crystal, space group, case, functional, volume [Å³ per atom], experiment
hexagonal Mg3Pd2Ag3, P-62m, -, DFT-PBEsol, 17, -
tetragonal MoO2, -, -, DFT (r2SCAN), 11, volume = 11.02 Å³/atom (diffraction)
tetragonal AgHf2Ti, P4/mmm, -, hybrid DFT (HSE06), 20, -
trigonal InGa4AlSb6, P3m1, -4.5% uniaxial strain parallel to [11-20], DFT-PBEsol, 29, -
tetragonal Hf5CN4, I4/m, at 6 gigapascals, r2SCAN+SOC, 12, -
tetragonal AgAuSn2, P4/mmm, -, hybrid DFT (HSE06), 22, -
monoclinic BaSr3AsSbBr2, Pm, -, PET-MAD-S 1.6 (machine-learned potential), 36, -
tetragonal YCuOS, P4/nmm, at 5 gigapascals, AM05, 14, -
Ni2GaAl, P63/mmc, -, MACE-MPA-0 (machine-learned potential), 13, -
tetragonal TaPt, P4/mmm, -, MACE-MPA-0 (machine-learned potential), 16, -
TaCo2Ga, Fm-3m, -1.2% biaxial strain in the (001) plane, hybrid DFT (HSE06), 13, unstrained TaCo2Ga (Fm-3m): volume = 12.99 Å³/atom (diffraction)
Cd3HgZn2Te5Se, Cm, -, hybrid DFT (HSE06), 32, -